Calculated properties

Formula  Space group  Case  Theory  Remark  Result  observed
c-trizirconium tetranitride  I-43d  Br at the N position (BrN), 1 of 16 replaced  HSE06  -  calculated widest gap near the Fermi level 1.913 eV; calculated gap between filled and empty levels 0.000 eV  undoped Zr3N4 (cubic Th3P4 type, I-43d): band gap 1.6 eV (direct; spectroscopy combined with theory, soft X-ray spectroscopy)
zinc-blende CdSe  F-43m  Sc substituting for Cd, 1 in 16  HSE06  -  calculated widest gap near the Fermi level 1.576 eV; calculated gap between filled and empty levels 0.000 eV  undoped CdSe (zincblende, F-43m): band gap 1.7 eV (300 K)
InAlP2  Aem2  Sn substituting for In (site 1 of 2), 1 in 8  r2SCAN  -  calculated widest gap near the Fermi level 1.312 eV; calculated gap between filled and empty levels 0.000 eV  In0.5Al0.5P (zincblende random alloy, F-43m): smallest direct gap 2.6 eV (film, low-temperature optical absorption)
Rb2CdGe  Cmcm  P substituting for Ge, 1 in 8  HSE06  -  calculated widest gap near the Fermi level 0.448 eV; calculated gap between filled and empty levels 0.000 eV  -
Ca4NiO6  R-3c  Sc at the Ca position (ScCa) (8-fold site), 12.5% Sc substitution  HISS  doubtful  calculated widest gap near the Fermi level 2.743 eV  -
SrHfO3  Pnma  -  HSE06  -  calculated widest gap near the Fermi level 5.860 eV; calculated gap between filled and empty levels 5.860 eV  SrHfO3 (Pnma): band gap 6.1 eV (film, spectroscopic ellipsometry)
trirutile-type MgBi2O6  -  Sb at the Bi position (SbBi), 25% Sb substitution  LDA  doubtful  calculated widest gap near the Fermi level 0.846 eV  undoped MgBi2O6 (P42/mnm): band gap 1.8 eV (powder, optical band gap)
Cd5ZnS4Te2  P3m1  Br substituting for Te (site 2 of 2), 1 in 8  r2SCAN  -  calculated widest gap near the Fermi level 0.502 eV; calculated gap between filled and empty levels 0.000 eV  -
BaHOBr  Pnma  Te at the Br position (TeBr), 1 of 8 replaced  HSE06  -  calculated widest gap near the Fermi level 2.861 eV; calculated gap between filled and empty levels 1.425 eV; net spin moment of the cell 1 μB; largest spin moment on one atom 0.595 μB  -
ordered Mg0.5Cd0.5Te  Pmm2  Bi at the Te position (BiTe) (site 6 of 6), 16.7% Bi substitution  PBE0  doubtful  calculated widest gap near the Fermi level 0.283 eV; net spin moment of the cell 0.333 μB; largest spin moment on one atom 0.169 μB  -
Na2BiInSe4  P2/m  neutral Na vacancy (VNa) (site 2 of 2), 32-atom simulation cell  HSE06  -  calculated widest gap near the Fermi level 1.204 eV; calculated gap between filled and empty levels 0.000 eV  -
Bi2STeCl2  P3m1  -  B3LYP  -  calculated widest gap near the Fermi level 1.944 eV; calculated gap between filled and empty levels 1.944 eV  -
ordered Sn0.0625Ge0.875Si0.0625  P3m1  -  HISS  -  calculated widest gap near the Fermi level 0.232 eV; calculated gap between filled and empty levels 0.232 eV  -
YLu2TaO7  Cmcm  -  r2SCAN+D3(BJ)-ATM  -  calculated widest gap near the Fermi level 3.803 eV; calculated gap between filled and empty levels 3.803 eV  -
InGa3P3Sb  Pm  -  CAM-B3LYP+SOC  -  calculated widest gap near the Fermi level 3.026 eV; calculated gap between filled and empty levels 3.026 eV  -
RaMoF6  R-3m  Cl at the F position (ClF), 1 of 18 replaced  HSE06  doubtful: the cells may differ in a second way, such as a distortion that only some of them made, so their differences needn't come from the stated change  calculated widest gap near the Fermi level 2.106 eV; calculated gap between filled and empty levels 2.106 eV  -